{"compound": "MoVCSi", "space_group": "P3m1, no. 156", "method": "r2SCAN meta-GGA", "formation energy [eV per atom]": -0.19}
{"compound": "HgK2O2", "space_group": "I4/mmm, no. 139", "method": "DFT (PBE)", "formation energy [eV per atom]": -1.08}
{"compound": "A15 Nb3Pb", "space_group": "Pm-3n", "method": "PET-MAD-S 1.6 (machine-learned potential)", "formation energy [eV per atom]": 0.02, "lab value": "formation enthalpy -41.6 kJ/mol (high-temperature direct synthesis calorimetry)"}
{"compound": "Sb2GaP2As", "space_group": "I-4m2", "method": "DFT-LDA", "remark": "doubtful: it includes the strain energy of another functional's geometry", "formation energy [eV per atom]": 0.16}